Crystal  Space group  Case  Method  Remark  Result  experiment
W$_4$TaN$_5$  I4/m  P = 3 GPa  PBEsol  -  cell length a 7.078 Å; lattice parameter c 4.113 Å; ρ$_{calc}$ 15.90 g/cm^3; mean nearest-neighbour distance 2.099 Å  -
TbMn$_2$OsSi$_4$  Cmcm  -  PBE  -  cell length a 3.813 Å; b-axis lattice constant 11.54 Å; lattice parameter c 10.47 Å  -
cubic BaZrO$_3$  -  -  r²SCAN  -  cell length a 4.206 Å; ρ$_{calc}$ 6.171 g/cm^3; mean nearest-neighbour distance 2.277 Å; min. Zr–1NN distance 2.103 Å; maximum first-shell bond length around zirconium 2.103 Å  a = 4.192 Å (cubic perovskite), density = 6.26 g/cm³ (pycnometry)
ScNbFe4  P-6m2  at 5 GPa  PBE  -  cell length a 4.823 Å; lattice parameter c 7.850 Å; ρ$_{calc}$ 7.587 g/cm^3; mean nearest-neighbour distance 2.531 Å; min. Fe–1NN distance 2.379 Å; maximum first-shell bond length around iron 2.443 Å  -
wurtzite InSb  P6$_3$mc  -0.5% equibiaxial strain in (0001)  PBEsol  -  cell length a 4.577 Å; lattice parameter c 7.588 Å; ρ$_{calc}$ 5.708 g/cm^3; mean nearest-neighbour distance 2.813 Å; min. In–1NN distance 2.813 Å; maximum first-shell bond length around indium 2.828 Å  InSb (P63mc): a = 4.571, c = 7.522 Å (nanostructure, X-ray diffraction); unstrained InSb (cubic, F-43m): density = 5.74 g/cm³ (at the melting point)
WMoS$_3$Se  P3m1  [1-100] axis strained uniaxially by +1.5%  PBE+D3(BJ)  -  cell length a 3.216 Å; lattice parameter c 24.49 Å; ρ$_{calc}$ 6.952 g/cm^3; mean nearest-neighbour distance 2.426 Å; min. W–1NN distance 2.406 Å; maximum first-shell bond length around tungsten 2.537 Å  -
TiSnS$_4$  -  two-dimensional structure  PBE  -  cell length a 3.549 Å; b-axis lattice constant 6.300 Å; mean nearest-neighbour distance 2.485 Å; vertical distance between the top and bottom atoms 2.905 Å; min. S–1NN distance 2.454 Å; maximum first-shell bond length around sulfur 2.625 Å  -
alpha-LiAlO2  R-3m  -0.5% uniaxial strain along [0001]  PBEsol  -  cell length a 2.804 Å; lattice parameter c 14.12 Å; ρ$_{calc}$ 3.416 g/cm^3; mean nearest-neighbour distance 1.960 Å; min. O–1NN distance 1.914 Å; maximum first-shell bond length around oxygen 2.096 Å  unstrained LiAlO2 (α, R-3m): a = 2.799, c = 14.18 Å, density = 3.41 g/cm³
Hf$_2$Co$_2$Sn  P4/mbm  -  PBE  -  cell length a 7.147 Å; lattice parameter c 3.270 Å  -
Hf$_3$Ti$_2$Ga$_3$  P6$_3$/mcm  -1.6% equibiaxial strain in (0001)  PBEsol  -  cell length a 7.659 Å; lattice parameter c 5.434 Å; ρ$_{calc}$ 10.11 g/cm^3; mean nearest-neighbour distance 2.687 Å; min. Hf–1NN distance 2.682 Å; maximum first-shell bond length around hafnium 3.283 Å  -
zincblende AlP  -  -  PBEsol  -  cell length a 5.476 Å; ρ$_{calc}$ 2.344 g/cm^3; mean nearest-neighbour distance 2.371 Å; min. P–1NN distance 2.371 Å; maximum first-shell bond length around phosphorus 2.371 Å  a = 5.45 Å (zincblende, 298 K), density = 2.4 g/cm³ (cubic, 300 K)
Sc$_4$AlN$_5$  R-3m  -  PBEsol  -  cell length a 3.113 Å; lattice parameter c 37.96 Å; ρ$_{calc}$ 4.330 g/cm^3; mean nearest-neighbour distance 2.188 Å  -
MoP  P-6m2  -  PBE  -  cell length a 3.241 Å; lattice parameter c 3.194 Å; ρ$_{calc}$ 7.251 g/cm^3; mean nearest-neighbour distance 2.460 Å  a = 3.23 Å (hP2), density = 7.34 g/cm³
PtNi$_3$Si$_4$  Pm  +0.75% equibiaxial strain in (001)  r²SCAN  -  cell length a 5.275 Å; b-axis lattice constant 3.427 Å; lattice parameter c 5.679 Å; ρ$_{calc}$ 7.822 g/cm^3; mean nearest-neighbour distance 2.304 Å; min. Pt–1NN distance 2.373 Å  -
TaSi  P6$_3$/mmc  P = 4.5 GPa  LDA  -  cell length a 4.287 Å; lattice parameter c 4.885 Å; ρ$_{calc}$ 8.928 g/cm^3; mean nearest-neighbour distance 2.443 Å; min. Si–1NN distance 2.443 Å; maximum first-shell bond length around silicon 2.475 Å  -
MnZnTe2  P-4m2  -1.5% biaxial strain in the (001) plane  PBEsol  -  cell length a 4.220 Å; lattice parameter c 6.307 Å; ρ$_{calc}$ 5.551 g/cm^3; mean nearest-neighbour distance 2.628 Å; min. Te–1NN distance 2.622 Å; maximum first-shell bond length around tellurium 2.647 Å  -
LaPdGa$_6$  P4/mmm  -  PBE  -  cell length a 4.432 Å; lattice parameter c 7.998 Å; ρ$_{calc}$ 7.016 g/cm^3; mean nearest-neighbour distance 2.656 Å  a = 4.376, c = 7.923 Å (single crystal, single-crystal X-ray diffraction)
HfRhGe  P-62m  -1% uniaxial strain along [0001]  r²SCAN  -  cell length a 6.596 Å; lattice parameter c 3.874 Å; ρ$_{calc}$ 12.08 g/cm^3; mean nearest-neighbour distance 2.605 Å; min. Hf–1NN distance 2.761 Å; maximum first-shell bond length around hafnium 3.409 Å  unstrained HfRhGe (P-62m): a = 6.591, c = 3.882 Å (X-ray powder diffraction)
Na$_2$MnCoAs$_2$  P-4m2  +0.8% equibiaxial strain in (110)  PBEsol  doubtful  cell length a 3.897 Å; lattice parameter c 7.045 Å; ρ$_{calc}$ 4.808 g/cm^3; mean nearest-neighbour distance 2.568 Å; min. Mn–1NN distance 2.375 Å; maximum first-shell bond length around manganese 2.375 Å  -
Ba3ZrTi2O9  Pmm2  +1.2% biaxial strain in the (001) plane  r²SCAN  -  cell length a 4.126 Å; b-axis lattice constant 12.25 Å; lattice parameter c 4.118 Å; ρ$_{calc}$ 5.929 g/cm^3; mean nearest-neighbour distance 2.134 Å; min. Zr–1NN distance 2.051 Å  -
YScSi$_2$O$_7$  C2  ordered C2 structure with 100% unlike-atom pairs  PBE  -  cell length a 6.750 Å; b-axis lattice constant 8.775 Å; lattice parameter c 4.736 Å; ρ$_{calc}$ 3.654 g/cm^3; mean nearest-neighbour distance 1.741 Å  -
SnPbCd$_2$Zn$_4$Te$_8$  Pm  -  r²SCAN  -  cell length a 8.857 Å; b-axis lattice constant 4.444 Å; lattice parameter c 13.44 Å; ρ$_{calc}$ 5.816 g/cm^3; mean nearest-neighbour distance 2.721 Å; conventional-cell β 98.38 deg  -
W$_2$MoReS$_8$  P-6m2  -  PBE+D3(BJ)  -  cell length a 3.154 Å; lattice parameter c 24.09 Å; ρ$_{calc}$ 7.251 g/cm^3; mean nearest-neighbour distance 2.402 Å; min. S–1NN distance 2.392 Å; maximum first-shell bond length around sulfur 2.409 Å  -
Pt$_4$SiGe$_3$  Pm  -  PBE  -  cell length a 5.538 Å; b-axis lattice constant 3.775 Å; lattice parameter c 7.118 Å; ρ$_{calc}$ 11.60 g/cm^3; mean nearest-neighbour distance 2.449 Å; conventional-cell β 99.08 deg  -